Simulation summary

trigonal Pb3S2Se (P-3m1); DFT (PBEsol) (remark: without LO-TO splitting); maximum zone-center phonon frequency (no LO-TO splitting) 228 cm⁻¹
tetragonal Sn4PbSe5 (I4/mmm); PET-OMAD-S (machine-learned potential) (remark: without LO-TO splitting); maximum zone-center phonon frequency (no LO-TO splitting) 134 cm⁻¹
SnO, sheet, +0.5% biaxial strain in its plane; PET-OMAD-S (machine-learned potential) (remark: doubtful: it relaxed to a cell whose proportions differ from the given one's by over 8%; without LO-TO splitting); maximum zone-center phonon frequency (no LO-TO splitting) 564 cm⁻¹
tetragonal AlInSb2 (I-42d); DFT (PBEsol) (remark: without LO-TO splitting); maximum zone-center phonon frequency (no LO-TO splitting) 311 cm⁻¹
HfZrSe4, sheet; optB88-vdW (remark: without LO-TO splitting); maximum zone-center phonon frequency (no LO-TO splitting) 245 cm⁻¹
orthorhombic MoW (Cmme), at 3 gigapascals; vdW-DF-cx (remark: without LO-TO splitting); maximum zone-center phonon frequency (no LO-TO splitting) 265 cm⁻¹
tetragonal AlLaSi (I41md), under biaxial strain of +2% in the (001) plane, other dimensions fixed; DFT (PBE) (remark: without LO-TO splitting); maximum zone-center phonon frequency (no LO-TO splitting) 403 cm⁻¹; vs expt.: unstrained AlLaSi (body-centered tetragonal, LaPtGe-type, I41md): highest zone-centre phonon 422 cm⁻¹ (single crystal, 300 K, polarized Raman spectroscopy)
tetragonal BiCdBaF (P4/nmm), -2% [001] uniaxial strain; DFT (PBE) (remark: without LO-TO splitting); maximum zone-center phonon frequency (no LO-TO splitting) 197 cm⁻¹
tetragonal Li6O2ClBr (P4/mmm); DFT (PBE) (remark: without LO-TO splitting); maximum zone-center phonon frequency (no LO-TO splitting) 546 cm⁻¹
tetragonal TiYRbO4 (I4mm); DFT (PBEsol) (remark: without LO-TO splitting); maximum zone-center phonon frequency (no LO-TO splitting) 871 cm⁻¹
hexagonal SnS (P63mc); rev-vdW-DF2 (remark: without LO-TO splitting); maximum zone-center phonon frequency (no LO-TO splitting) 261 cm⁻¹
orthorhombic Nb2O5 (Pmmn), -2% [001] uniaxial strain; DFT (PBEsol) (remark: without LO-TO splitting); maximum zone-center phonon frequency (no LO-TO splitting) 967 cm⁻¹; vs expt.: unstrained Nb2O5 (H, P2/m): highest zone-centre phonon 995 cm⁻¹ (298 K)